Computed values

## GaP (gallium(III) phosphide), slab model of the (110) surface, ≈8 Å thick, P → As substitution at the outermost P sites
DFT (PBEsol) results
nearest-neighbor distance averaged over all atoms: 2.348 Å
separation of the outermost nuclei along the surface normal: 6.499 Å
minimum distance d_min from a substitution site to any atom in the rest of the slab: 2.397 Å

## rhombohedral AlNbN2 in R-3m, rhombohedral, (11-20)-oriented surface, 8.7 Å thick film
r2SCAN meta-GGA results
density of states within about 0.2 eV of the Fermi energy: 0.151 states/eV per atom

## rhombohedral AgGaSbCl in R3m, rhombohedral, neutral missing silver atom, 28-atom supercell, referenced to the pure elements
PET-MAD-S 1.6 (machine-learned potential) results
E_form: -0.35 eV

## gamma-TiCu in P4/nmm, (001) surface, 5.8 Å film
DFT (PBEsol) results
WF: 4.24 eV

## Ge2BiSb3Te8 in Pm
DFT (PBEsol) results
lattice parameter a: 7.346 Å
lattice constant b: 4.272 Å
c: 13.38 Å

## trigonal CoNi2 in P-3m1, trigonal, (0001)-oriented surface, 6.0 Å thick film
SevenNet-0 (machine-learned potential) results
specific surface energy: 1.60 J m⁻²

## monoclinic HfTiZrNbO8 in P2, monoclinic
DFT-LDA results
net spin moment: 0.03 μB per atom

## tetragonal Mg2Ag in I4/mmm, tetragonal
SevenNet-0 (machine-learned potential) results
elastic stiffness coefficient c44: 26.83 GPa
Poisson's ratio νH in the Hill approximation: 0.366
longitudinal sound speed in the polycrystalline material: 4.078 km/s
transverse acoustic velocity vT in polycrystalline form: 1.877 km/s
elastic-constant Debye temperature TD: 232.5 K

## wurtzite InAs in P63mc, neutral Ar interstitial, 36-atom cell, As-rich
r2SCAN meta-GGA results
E_form: 2.43 eV

## CuPt-ordered Ga0.5Al0.5As in R3m, rhombohedral, cadmium replacing aluminum, 1 in every 7 substituted
DFT-LDA results
computed maximum gap around the Fermi energy: 0.528 eV
computed energy separation between the highest filled and lowest empty states: 0.000 eV

## trigonal Co2Cu in P-3m1, trigonal
MACE-MPA-0 (machine-learned potential) results
frequency of the lowest Γ-point optical mode (negative values denote imaginary frequencies): 106.2 cm^-1

## tetragonal LaRu2Si2 in I4/mmm, tetragonal, (101)-oriented surface, 3.9 Å thick film
DFT (PBE) results
WF: 4.54 eV

## trigonal GeSe2 (germanium diselenide) in P-3m1, trigonal
PBE+D3(BJ) results
ΔHf: -0.15 eV per atom
observed: GeSe2 (phase not stated): formation enthalpy -93.2 kJ/mol, or -0.32198 eV/atom (298.15 K)

## trigonal ordered W0.5Mo0.5SeTe in P3m1, trigonal, bismuth replacing selenium (site 1 of 4), 1 in every 16 substituted
r²SCAN+rVV10 results
energy of substitution: 2.40 eV

## orthorhombic ScNbSiGe in Pmc2_1, orthorhombic, (010)-oriented surface, 10.4 Å thick film
MACE-MPA-0 (machine-learned potential) results
specific surface energy: 1.80 J m⁻²

## cubic HgMnO3 in Pm-3m, cubic
DFT (PBE) results
lattice parameter a: 3.810 Å

## L21 Ru2FeSn, (110)-oriented surface, 6.5 Å thick film
r2SCAN meta-GGA results
density of states within about 0.2 eV of the Fermi energy: 0.819 states/eV per atom
degree of spin polarisation around EF: 8.53 %
max. atomic spin moment ms: 3.289 Bohr magnetons

## alpha-beryllium bromide
rev-vdW-DF2 results
computed maximum gap around the Fermi energy: 5.123 eV
computed energy separation between the highest filled and lowest empty states: 5.123 eV

## L12 ScIn3, (111)-oriented surface, 5.1 Å thick film
DFT-LDA results
remark: doubtful: it includes the strain energy of another functional's geometry
specific surface energy: 0.93 J m⁻²

## tetragonal HfZr2N3 in I4/mmm, tetragonal, (110)-oriented surface, 4.5 Å thick film
r2SCAN meta-GGA results
density of states within about 0.2 eV of the Fermi energy: 0.446 states/eV per atom

## Ga2TeSe in P63mc
GLLB-SC results
computed smallest direct gap: 1.094 eV
observed: GaTe0.5Se0.5 (alloy, monoclinic, C2/m): band gap 1.8 eV (nanostructure, photoluminescence)

## monoclinic ordered Na0.5Li0.5AlO2 in C2/m, monoclinic
HSE06@PBE results
computed smallest direct gap: 7.386 eV

## ZrTi2N3 in Immm
DFT (PBE) results
density of states within about 0.4 eV of the Fermi energy: 0.427 states/eV per atom
intraband plasma frequency ωp (isotropic average): 6.779 eV
ρ0λ averaged over transport directions: 7.353 10⁻¹⁶ Ω m²
energy relative to the composition-weighted average of ZrN and TiN in their Fm-3m forms: 51.24 meV per atom

## zinc-blende CdS in F-43m, (110) surface, 16.7 Å film
PW91 results
remark: doubtful: it includes the strain energy of another functional's geometry
specific surface energy: 0.36 J m⁻²

## alpha-Ga4GeO8 in C2/m
DFT (PBE) results
lattice parameter a: 12.42 Å
lattice constant b: 3.047 Å
c: 9.526 Å
observed: a = 12.169, b = 3.005, c = 9.414 Å (diffraction, on the paper's own axes)

## tetragonal SnPb5O8 in P4_22_12, tetragonal
DFT (PBE) results
remark: doubtful
reciprocal of the direction-averaged inverse hole effective mass: 1.089 m_e

## monoclinic Y2GeSiO7 in Cm, monoclinic, neutral missing oxygen atom (site 5 of 5), 33-atom supercell, referenced to the pure elements
DFT (PBE) results
E_form: 5.94 eV

## Zr2NbMoC4 in C2/m
DFT (PBE) results
frequency of the lowest Γ-point optical mode (negative values denote imaginary frequencies): 123.6 cm^-1

## rhombohedral GeTiO3 in R-3, rhombohedral, atomically thin sheet, 1-layer
DFT-LDA results
IP: 5.93 eV

## zinc-blende AlAs in F-43m, (110) surface, 8.1 Å film
HSE06@PBE results
computed VBM–CBM gap: 1.83 eV
observed: bulk AlAs (F-43m): band gap 2.16 eV (approximate)

## rhombohedral ordered In0.4Ga0.6As in R3m, rhombohedral, (11-20)-oriented surface, 4.2 Å thick film
DFT (PBE) results
CBM depth below vacuum: 3.68 eV

## orthorhombic ordered Hf0.6Zr0.4N in Immm, orthorhombic, (010)-oriented surface, 4.5 Å thick film
r2SCAN meta-GGA results
computed VBM–CBM gap: 0.00 eV